BiSb3Se2Te4 (Cm), (010) surface, 4.2 Å film
functional: GGA-PBE
E_vac − E_CBM: 3.51 eV

rhombohedral Cu5Zn2 (No. 166)
functional: PET-OMat-S (machine-learned potential)
lowest q = 0 optical phonon frequency ν_opt (minus sign if imaginary): 45.36 cm-1

L10 NiCu, (110) slab, 10.5 Å slab
functional: DFT-LDA
remark: doubtful: it includes the strain energy of another functional's geometry
surface formation energy: 2.46 J/m^2

monoclinic Pb3ZrTi2O9 (No. 8)
functional: DFT-LDA
lattice constant a: 9.914 Å
b lattice parameter: 5.568 Å
length of lattice vector c: 6.895 Å

hexagonal sodium bismuthide (No. 194), (10-10) slab, 14.0 Å slab
functional: GGA-PBEsol
mean nearest-neighbour distance: 3.038 Å
z_max − z_min of the slab's atomic positions: 12.25 Å
shortest interatomic distance: 2.912 Å

trigonal copper indium oxide (No. 156)
functional: GGA-PBE
formation energy from the elements: -0.87 eV/atom

stannite-type CZTS, neutral Zn monovacancy, 32-atom cell, chemical potentials of the pure elements
functional: SevenNet-l3i5 (machine-learned potential)
defect formation energy: 2.14 eV

orthorhombic dimolybdenum carbide (No. 60), (010) slab, 6.1 Å slab
functional: revPBE
work function: 3.68 eV
measured: Mo2C (phase not stated): work function = 4.74 eV

trigonal PdNiAs (No. 157), neutral Pd monovacancy, 27-atom cell, chemical potentials of the pure elements
functional: GGA-PBE
defect formation energy: 0.30 eV

rhombohedral Si4C (No. 160), (11-20) slab, 5.2 Å slab
functional: DFT-LDA
DOS within ~0.2 eV of EF: 0.167 states/eV per atom

orthorhombic CdHg4Te5 (No. 22), Bi-on-Hg substitution (site 1 of 2), on 1 of 12 sublattice sites
functional: GGA-PBEsol
theoretical electronic gap between occupied and empty levels: 0.000 eV
theoretical widest DOS gap near the Fermi level EF: 0.214 eV
measured: undoped CdHg4Te5 (alloy, F-43m): band gap = 0.15 eV (295 K, standard empirical value)

monoclinic zinc metastannate (No. 12)
functional: GGA-PBE
V/N: 12.8 Å³/atom

Ga2AlN3 (Imm2)
functional: PET-OMat-S (machine-learned potential)
V/N: 11.4 Å³/atom

orthorhombic GaAl4P3As2 (No. 44), (100) slab, 4.0 Å slab
functional: PBE0@PBE
theoretical Eg: 3.49 eV

bismuth oxybromide, Sn-on-Bi substitution in a sheet, on 1 of 8 sublattice sites
functional: GGA-PBEsol
lattice constant a: 3.875 Å
vertical distance between the top and bottom atoms: 5.663 Å
average bond length at the dopant site (4 nearest neighbors): 2.199 Å
relative change in area per atom: -0.856 %

hexagonal TaNbC2 (No. 187), neutral C monovacancy (next to 2 Nb and 3 Ta), 32-atom cell, chemical potentials of the pure elements
functional: GGA-PBEsol
remark: doubtful
defect formation energy: 1.69 eV

Al6CoNi2 (P-31m)
functional: AM05
remark: doubtful: it includes the strain energy of another functional's geometry
formation energy from the elements: -0.25 eV/atom

LuNi2B2C (I4/mmm), (100) surface, 3.4 Å film
functional: DFT-LDA
DOS within ~0.2 eV of EF: 0.500 states/eV per atom

monoclinic GaAlAsP (No. 8)
functional: r²SCAN+D3(BJ)
V/N: 21.3 Å³/atom

Li2AlInTe4 (I-4)
functional: MACE-MPA-0 (machine-learned potential)
formation energy from the elements: -0.70 eV/atom

2H-SnS2 (P-3m1), sheet, 1 layer
functional: r²SCAN+D3(BJ)
remark: doubtful: it includes the strain energy of another functional's geometry
formation energy from the elements: -0.51 eV/atom

triclinic GeSiN2O (No. 1), neutral Si-on-Ge antisite, 30-atom cell, chemical potentials of the pure elements
functional: r²SCAN
defect formation energy: -2.90 eV

calcium carbide-I, (110) slab, 8.1 Å slab
functional: r²SCAN
mean nearest-neighbour distance: 1.696 Å
z_max − z_min of the slab's atomic positions: 5.534 Å
shortest interatomic distance: 1.254 Å

HfTiTe4, neutral Te monovacancy (next to 2 Hf and 1 Ti) in a sheet, 36-atom cell, chemical potentials of the pure elements
functional: rev-vdW-DF2
remark: doubtful: it includes the strain energy of another functional's geometry
defect formation energy: 2.28 eV

spinel ZnSc2S4
functional: GGA-PBEsol
hole effective mass (harmonic mean over directions): 0.392 m_0

rhombohedral ScSbSe2Te (No. 160), nanosheet, 2 monolayers
functional: PBE+D3(BJ)
cleavage energy Ecl: 0.56 J/m^2

trigonal Ti3CN2 (No. 164), (10-10) slab, 10.5 Å slab
functional: DFT-LDA
DOS within ~0.2 eV of EF: 0.421 states/eV per atom

monoclinic Mg2SnSiN4 (No. 4)
functional: r²SCAN+D3(BJ)-ATM
electron band mass: 0.30 m_0

cobalt, film, in (111) orientation,, roughly 8 Å in thickness, outermost Co sites occupied by Pt
functional: GGA-PBEsol
mean nearest-neighbour distance: 2.421 Å
vertical distance between the top and bottom atoms: 6.461 Å
distance from a substituted site to the nearest host atom in the film: 2.673 Å

zinc-blende gallium nitride, (110) slab, 6.4 Å slab
functional: HSE06@PBE
ionisation energy: 6.68 eV
measured: GaN (P63mc): ionisation energy = 7.5 eV (p-type; sum of electron affinity and band gap)

trigonal Sn2Si3C4Ge (No. 156)
functional: r²SCAN
DOS within ~0.2 eV of EF: 0.096 states/eV per atom

chalcopyrite magnesium germanium phosphide, Bi-on-Ge substitution, on 1 of 8 sublattice sites
functional: GGA-PBEsol
substitution energy E_sub: 1.60 eV